| formula | symmetry | system | method | remark | calculated electronic band gap [eV] | experiment |
|---|---|---|---|---|---|---|
| MoWTe4 | - | sheet | r2SCAN | - | 1.3 | - |
| Al₄ZrC₄ | P3̄m1 | - | r²SCAN+SOC | - | 0.0 | - |
| Co₃Pd | C2/m | -1.5% (001) biaxial strain | PBEsol | - | 0.0 | - |
| ordered Ba₀.₅Sr₀.₅Zr₀.₅Ti₀.₅O₃ | P4₂/m | - | PBEsol | - | 2.4 | - |
| ordered In₀.₅Sc₀.₅Y₂N₃ | P6̄m2 | - | HSE06 | - | 1.8 | - |
| Cu2ZnSnS4 | I-4 | +3.38% shear strain between [100] and [001] | PBE | doubtful: the gap is so narrow that the bands may be crossed or inverted | 0.1 | - |
| LaBi2O4Cl | P4/mmm | +0.75% shear strain between [110] and [001] | PBE0@PBE | - | 2.9 | unstrained LaBi2O4Cl (P21/c): band gap 2.79 eV (powder, optical absorption edge) |
| LaYSc2O6 | R32 | - | HSE06 | - | 5.6 | - |
| SnMoS2Se2 | P-6m2 | - | HSE06 | doubtful: the step to a band edge, which was taken from another method's bands, may not hold here | 0.3 | - |
| ordered Rb₀.₅Li₀.₅Te | P6₃/mmc | under 1.5 GPa pressure | PBEsol | - | 0.0 | - |
| Ni₆InAs | P4/mmm | (100) in-plane biaxial strain of +2.4%, no out-of-plane cell relaxation | PBEsol | - | 0.0 | - |
| AgAsS₂ | R3̄ | +2% (0001) biaxial strain | PBEsol | - | 1.0 | unstrained AgAsS2 (phase not stated): band gap 2.08 eV (295 K, indirect, polarization perpendicular to crystal axis, indirect absorption edge) |
| PbSi₂C₂Sn | P3m1 | at the lattice parameters of TiSi₂C₂Sn | PBE | - | 0.0 | - |
| LuAu2In | Fm-3m | +3% biaxial strain in the (001) plane, other dimensions held | PBEsol | - | 0.0 | - |
| ordered AlP₀.₅Sb₀.₅ | R3m | at the lattice parameters of Al₂AsSb | HSE06+D3(BJ) | - | 0.8 | - |
| AgP₂BiSe₆ | - | two-dimensional crystal, biaxial in-plane strain ε = +3% | GLLB-SC | - | 2.7 | - |
| wurtzite aluminium phosphide | P6₃mc | - | WC | - | 1.8 | AlP (F-43m): band gap 2.45 eV (300 K, indirect absorption edge) |
| Ni2In3 | P-3m1 | at 4 GPa | PBEsol | - | 0.0 | - |
| HfTi3O8 | C2/m | - | GW (G0W0@PBE) | - | 3.3 | - |
| cubic cesium silver bismuth chloride | - | - | r2SCAN | - | 2.2 | band gap 2.77 eV (elpasolite (double perovskite), powder, indirect) |
| zinc orthostannate | Pbam | -0.5% (001) biaxial strain | r2SCAN | - | 2.0 | - |
| KLaTi₂O₆ | P4/mmm | - | PBE | - | 1.9 | - |
| IrCoSi₄ | P4/mmm | - | PBEsol | - | 0.0 | - |
| ordered Sn₀.₅Si₀.₅O₂ | Cc | +5.4% shear deformation between [010] and [001] | PBE | - | 3.0 | - |
| Hf3ZrO8 | P-42m | -1% biaxial strain in the (001) plane | HSE06@PBE | - | 6.4 | - |
| silver(I) bromide | - | two-dimensional crystal | revTPSS | - | 2.0 | - |
| θ-aluminum oxide | C2/m | -4.5% (001) biaxial strain | LDA | - | 5.2 | unstrained Al2O3 (θ, C2/m): band gap 7.4 eV |
| KLaTe₂ | R3̄m | [11̄00] axis strained uniaxially by +1% | HSE06@PBE | - | 2.3 | - |
| MoGaAs | I4mm | (110) in-plane biaxial strain of +1.6%, no out-of-plane cell relaxation | r2SCAN | - | 0.0 | - |
| sodium ferrate(V) | Pmn2₁ | - | HSE03 | - | 1.8 | - |
| Hf2Pd | I4/mmm | - | RPBE | - | 0.0 | - |
| Hg3Cd3STe5 | Pmmm | at 1.5 GPa | r2SCAN | - | 0.0 | - |